| compound | method | mean atomic volume [A^3/atom] | measured |
|---|---|---|---|
| brenkite (Ca2(CO3)F2) | DFT-r2SCAN | 11.7 | volume 11.82 Å³/atom (diffraction) |